DFT results

| Compound | Space group | Case | Theory | Remark | Computed band gap [eV] | experiment |
|---|---|---|---|---|---|---|
| cesium zinc tin selenide Cs2ZnSnSe4 | No. 132 | - | r2SCAN+rVV10 | - | 1.22 | - |
| MgAl2ZrN4 | R-3m | - | HSE06 | - | 2.73 | - |
| GeO4W | No. 12 | - | HSE06 | - | 1.08 | - |
| TaBr3 (tantalum(III) bromide) | No. 221 | - | r2SCAN+rVV10 | - | 1.08 | - |
| TbMo2SbO9 | C2/c | - | r2SCAN | 4f levels left out | 3.45 | - |
| ytterbium magnesium hafnium sulfide YbMgHf2S6 | No. 12 | - | HSE06 | - | 1.20 | - |
| calcium tin tungsten oxide Ca16Sn15WO48 | No. 146 | - | B3LYP | - | 1.35 | - |
| ThGa2Si2 | P63/mmc | - | r2SCAN | - | 0.00 | - |
| zirconium titanium oxide Zr3TiO8 | No. 121 | - | HSE06 | - | 5.13 | - |
| AgAsK4Se | No. 160 | - | G0W0 with spin-orbit coupling | - | 1.71 | - |
| lanthanum magnesium zirconium oxide La2MgZrO6 | No. 14 | - | HSE06 | - | 5.94 | - |
| La31O32S16Se8Sn | No. 25 | - | HSE06 | - | 1.58 | - |
| monazite-type yttrium(III) phosphate | - | - | HSE06 | - | 7.62 | YPO4 (I41/amd): optical gap = 8.55 eV (powder, 7 K, exciton peak in VUV luminescence excitation spectrum) |
| fcc Ir | Fm-3m | no spin | r2SCAN | - | 0.00 | Ir (fcc, Fm-3m): band gap = 0 eV (a metal, no gap) |
| NaLi3Hf2N4 | P3m1 | - | r2SCAN | - | 1.32 | - |
| SbSi6N7 | P31c | - | HSE06 | - | 3.56 | - |
| HNaO9SSeSr2 | No. 152 | - | HSE06 | - | 5.47 | - |
| potassium yttrium indium selenide KY2InSe4 | No. 10 | - | DD-r2SCANH with spin-orbit coupling | - | 1.77 | - |
| InVO4 (indium orthovanadate) | No. 63 | - | GW (G₀W₀@r2SCAN) | - | 5.37 | - |
| BaMn2Bi2 intermetallic | No. 139 | - | HSE06 | - | 0.68 | - |
| MgSc3ZrN5 | Cm | - | HSE06 | - | 1.37 | - |
| Heusler Ru2HfSn | Fm-3m | - | r2SCANh | - | 0.34 | - |
| LiReO4 (lithium rhenate(VII)) | No. 152 | - | r2SCAN | - | 4.91 | - |
| calcite-type GaBO3 | R-3c | - | DD-RSH-CAM with spin-orbit coupling | - | 7.99 | - |